Computed values

| Formula | Space group | Case | Functional | V/N [Å3/atom] | experiment |
|---|---|---|---|---|---|
| VCo3 | Pm-3m | - | LDA | 10.1 | VCo3 (P6/mmm): volume = 11.21 Å³/atom (diffraction) |
| Ge7S2SeTe4 | #160 | - | SevenNet-l3i5 (machine-learned potential) | 25.6 | - |
| ZrAs2O6F2 | #164 | ε_[0001] = -1.2%, uniaxial | SevenNet-0+D3(BJ) (machine-learned potential) | 15.5 | - |
| Hf3TaAl2C2 | #164 | P-3m1 ordering, 17% unlike pairs | PBEsol | 15.7 | - |
| Ni2InSn3 | P-4m2 | - | r2SCAN+rVV10 | 19.5 | - |
| Ti2W10Al3Cu | #42 | (001) biaxial strain, ε = +3% | r2SCAN | 15.9 | - |
| CaRuFeP2 | #119 | - | SCAN | 15.2 | - |
| IrPb | #194 | - | HSE06 | 20.7 | volume = 19.21 Å³/atom (diffraction) |